Q: What does r2SCAN+SOC give for monoclinic Cu2Ir2Ni [No. 12]?
A: The net spin moment is 0.10 Bohr magnetons per atom.

Task: estimate the PBEsol+SOC result for tetragonal B3CFe8 [No. 89].
Answer: net spin moment 1.22 Bohr magnetons per atom

Q: What does MVS give for orthorhombic AuCo2Fe2Ti [No. 44] (+2% (001) biaxial strain, out-of-plane dimension fixed) (remark: doubtful)?
A: The net spin moment is 1.24 Bohr magnetons per atom.

Task: estimate the optB88-vdW result for tetragonal CoMnRhTa [No. 119].
Answer: net spin moment 0.00 Bohr magnetons per atom

Task: estimate the HISS result for tetragonal Ba3Ca2Eu3Mg4 [No. 139] (remark: not the ground state).
Answer: net spin moment 1.93 Bohr magnetons per atom

Q: What does PBEsol+SOC give for Co4Al3Si [P4/mmm]?
A: The net spin moment is 0.14 Bohr magnetons per atom.

Q: What does r2SCAN+SOC give for Cr3WSb8 [P422]?
A: The net spin moment is 0.80 Bohr magnetons per atom.

Task: estimate the DFT (PBEsol) result for MnCu2Ga [Fm-3m].
Answer: net spin moment 0.88 Bohr magnetons per atom

Q: What does HSE03 give for cubic Co2FeGa [No. 225] (+2.4% (001) biaxial strain, out-of-plane dimension fixed)?
A: The net spin moment is 1.60 Bohr magnetons per atom.
Experiment gives unstrained Co2FeGa (Fm-3m) a net moment of 1.26 μB/atom.

Task: estimate the optB86b-vdW+U result for monoclinic Cl4MoOTl [No. 5] (-1.5% isotropic strain within the (100) plane).
Answer: net spin moment 0.14 Bohr magnetons per atom

Task: estimate the hybrid DFT (HSE06) result for rhombohedral Hf2MoS6 [No. 148].
Answer: net spin moment 0.22 Bohr magnetons per atom

Task: estimate the DFT (PBEsol) result for rhombohedral F6FeV [No. 148] (-1% isotropic strain within the (0001) plane).
Answer: net spin moment 0.38 Bohr magnetons per atom

Q: What does WC give for orthorhombic B2CoFe3 [No. 42]?
A: The net spin moment is 1.06 Bohr magnetons per atom.

Q: What does hybrid DFT (HSE06) give for CaPr2S3 [P-3m1] (on the lattice of CaLu2S3)?
A: The net spin moment is 0.69 Bohr magnetons per atom.

Task: estimate the HISS result for hexagonal BiCePd [No. 194] (in the CePdSb lattice).
Answer: net spin moment 0.34 Bohr magnetons per atom

Q: What does hybrid DFT (HSE06) give for trigonal CrGa2O4 [No. 164]?
A: The net spin moment is 0.51 Bohr magnetons per atom.

Task: estimate the DFT (r2SCAN) result for Au2CrO2 [P-3m1] (+1% biaxial strain in the (0001) plane, other dimensions held) (remark: doubtful: the k-mesh, or the interpolation on it, may be too coarse).
Answer: net spin moment 0.54 Bohr magnetons per atom

Task: estimate the DFT (r2SCAN) result for orthorhombic C2Co2LuY [No. 69].
Answer: net spin moment 0.36 Bohr magnetons per atom

Q: What does DFT (PBEsol) give for RuPtNi2Ge2 [P4mm]?
A: The net spin moment is 0.03 Bohr magnetons per atom.

Q: What does DFT (PBEsol) give for orthorhombic BiFe2O8Sb [No. 71] (uniaxial [100] strain of +1.6%)?
A: The net spin moment is 0.00 Bohr magnetons per atom.

Task: estimate the HISS result for orthorhombic Ge2LaMnPd [No. 22].
Answer: net spin moment 0.89 Bohr magnetons per atom

Task: estimate the hybrid DFT (HSE06) result for Eu2PdCuP2 [P-6m2].
Answer: net spin moment 2.31 Bohr magnetons per atom

Q: What does DFT (PBEsol) give for rhombohedral BaF6Mo [No. 148]?
A: The net spin moment is 0.25 Bohr magnetons per atom.

Task: estimate the hybrid DFT (HSE06) result for hexagonal AuCoP2Sr2 [No. 187] (remark: doubtful).
Answer: net spin moment 0.32 Bohr magnetons per atom

Q: What does DFT (r2SCAN) give for Ba2CuNiO4 [C2/m]?
A: The net spin moment is 0.12 Bohr magnetons per atom.

Task: estimate the DFT (PBEsol) result for RuHCl6 [C2/m] (at 2 GPa).
Answer: net spin moment 0.00 Bohr magnetons per atom

Q: What does DFT (PBEsol) give for cubic MnPd3 [No. 221] (in the MnNi3 lattice)?
A: The net spin moment is 0.93 Bohr magnetons per atom.

Task: estimate the hybrid DFT (HSE06) result for tetragonal MnPt4 [No. 87] (remark: not the ground state).
Answer: net spin moment 1.17 Bohr magnetons per atom

Q: What does DFT (LDA) give for BaIrSnO6 [P312] (remark: not the ground state)?
A: The net spin moment is 0.17 Bohr magnetons per atom.

Q: What does DFT (r2SCAN) give for CoNi3 [I4/mmm]?
A: The net spin moment is 0.99 Bohr magnetons per atom.
In experiments on Co0.25Ni0.75 (alloy, Fm-3m), the saturation moment per atom is 0.89 μB.

Q: What does PBE0 give for CoC2N2S2 [C2/m] (remark: doubtful: the run may have ended in a false, metastable or unconverged electronic or spin state)?
A: The net spin moment is 0.14 Bohr magnetons per atom.

Q: What does r2SCAN+rVV10 give for tetragonal Ag2GeNiS4 [No. 82]?
A: The net spin moment is 0.25 Bohr magnetons per atom.